Computed values

Within PET-OMAD-S (machine-learned potential), rhombohedral As2 Na1 Sn2 (R-3m) (-1.5% biaxial strain in the (0001) plane) is found to have an atomic volume of 25 Å³ per atom. As measured, unstrained As2 Na1 Sn2 (R-3m) has a volume of 25.55 Å³/atom (diffraction).
Ti2CuAl (P4/mmm) was studied in EAM (force field) (remark: doubtful: it relaxed to a cell whose proportions differ from the given one's by over 8%), where its atomic volume equals 16 Å³ per atom.
Within GGA-PBE, 2H beta-CuCNS is found to have an atomic volume of 18 Å³ per atom. When CuCNS (Pbca) is measured, the volume is 16.53 Å³/atom (diffraction).
Within MACE-MPA-0 (machine-learned potential), tetragonal ordered Ta0.5Nb0.5Co3 (P4/mmm) is found to have an atomic volume of 12 Å³ per atom.
Within rigid-ion Morse (force field), tetragonal ordered Ba0.5Sr0.5TiO3 (P4/mmm) is found to have an atomic volume of 12 Å³ per atom.
LaSO (Cmce) (+1.5% uniaxial strain along [100]) was studied in GGA-PBEsol, where its atomic volume equals 19 Å³ per atom. When unstrained LaSO (Cmce) is measured, the volume is 19.43 Å³/atom (diffraction).
D8m W5Si3 (+1% uniaxial strain along [001]) was studied in LDA, where its atomic volume equals 14 Å³ per atom.
Within r²SCAN, hexagonal ordered Mo0.5W0.5N (P-6m2) (P-6m2 order with 8% unlike pairs) is found to have an atomic volume of 10 Å³ per atom.
orthorhombic Cu1 O2 Zn1 (Ima2) was studied in revPBE (remark: doubtful), where its atomic volume equals 12 Å³ per atom.
Within EAM (force field), FePtPdNi (Pmmm) (+1.2% biaxial strain in the (100) plane) is found to have an atomic volume of 13 Å³ per atom.
tetragonal ordered Si0.5Ge0.25Sn0.25 (P-4m2) was studied in GFN1-xTB (tight binding), where its atomic volume equals 25 Å³ per atom.
Within r2SCAN+rVV10, SnSi3CGe3 (Cm) (+2.4% uniaxial strain along [001]) is found to have an atomic volume of 20 Å³ per atom.